Simulation summary

* hexagonal La3CuGeSe7 in #173, on the r2SCAN+rVV10 structure: B3LYP calculated electronic band gap 2.52 eV [measured: band gap = 2.0 eV (hexagonal, approximate value)]
* B1 sodium fluoride: B3LYP incompressibility 50 GPa [measured: bulk modulus = 48.3 GPa (298 K, ultrasonic pulse superposition)]
* C15 NbCo2 in #227: DFT (PBE) net magnetic moment μ 0.13 Bohr magnetons per atom
* B1 barium monoselenide: B3LYP incompressibility 35 GPa [measured: bulk modulus = 41.5 GPa]
* PrFe4P12 in Im-3: vdW-DF2 (remark: 4f moments left out) spin magnetic moment of Fe 0.00 Bohr magnetons
* chalcopyrite AgFeSe2 in I-42d: r2SCAN+D4 average volume per atom 23.7 Å³ per atom
* cubic aluminium arsenide: vdW-DF-cx elastic constant C33 107 GPa, elastic constant C44 52.6 GPa, elastic constant C66 52.6 GPa [measured: C44 = 59.4 GPa (cubic, 298 K)]
* alpha-VIr in #65: r2SCANh (remark: in its own antiferromagnetic order) net magnetic moment μ 0.00 Bohr magnetons per atom
* rocksalt lanthanum monosulphide: optB86b-vdW average volume per atom 25.0 Å³ per atom [measured: volume = 25.08 Å³/atom (diffraction)]
* orthorhombic sodium magnesium trifluoride in #62: r2SCAN+D4 average volume per atom 11.1 Å³ per atom [measured: volume = 11.23 Å³/atom (225 K, diffraction)]
* monoclinic Ga4SnS7 in #7, on the r2SCAN structure: HLE17 calculated electronic band gap 2.82 eV [measured: band gap = 3.1 eV]
* BaMn2P2 in I4/mmm: r2SCAN+D3 average volume per atom 20.9 Å³ per atom [measured: volume = 21.29 Å³/atom (diffraction)]
* BeSO4 in I-4: r2SCAN+rVV10 lattice parameter a 4.422 angstrom, length of lattice vector c 6.913 angstrom [measured: a = 4.49, c = 6.9 Å (diffraction)]
* chalcopyrite CdSnAs2 in I-42d: r2SCAN+D3 average volume per atom 27.9 Å³ per atom
* alpha-copper indium selenide: RPBE lattice parameter a 5.946 angstrom, length of lattice vector c 11.964 angstrom [measured: a = 5.782, c = 11.62 Å (tetragonal)]
* cotunnite (plumbous chloride): HSE06 hybrid DFT calculated electronic band gap 4.82 eV [measured: band gap = 4.86 eV (orthorhombic, 5 K, from n=1 and n=2 excitons, assumed hydrogenic, exciton series)]
* monoclinic CaSnSiO5 in #15: r2SCAN, at 300 K with vibrations average volume per atom 12.4 Å³ per atom [measured: volume = 12.17 Å³/atom (diffraction)]
* wulfenite (PbMoO4) in I41/a: B3LYP incompressibility 66 GPa [measured: bulk modulus = 64 GPa (scheelite, single crystal, single-crystal x-ray diffraction up to 4 GPa)]
* orthorhombic dinickel silicide: r2SCAN-L lattice parameter a 5.013 angstrom, length of lattice vector b 3.709 angstrom, length of lattice vector c 7.031 angstrom [measured: a = 4.992 Å (orthorhombic Pnma, Pnma setting, diffraction, on the paper's own axes)]
* monoclinic Na6Si3OS8 in #14: DFT (PBE) ΔHf -1.20 eV atom⁻¹
* orthorhombic Ba2HgS5 in #62: rev-vdW-DF2 lattice parameter a 12.183 angstrom, length of lattice vector b 8.609 angstrom, length of lattice vector c 8.339 angstrom [measured: a = 12.19, b = 8.677, c = 8.371 Å (293 K, diffraction, on the paper's own axes)]
* Rb2ZrF6 in P-3m1: HSE06+D3 ΔHf -3.59 eV atom⁻¹
* MnSn2 in I4/mcm: LAK spin magnetic moment of Mn 4.04 Bohr magnetons [measured: ordered moment = 2.33 μB (for Mn, neutron diffraction)]
* tetragonal BaMn2Sb2 in #139: DFT (PBE) average volume per atom 27.1 Å³ per atom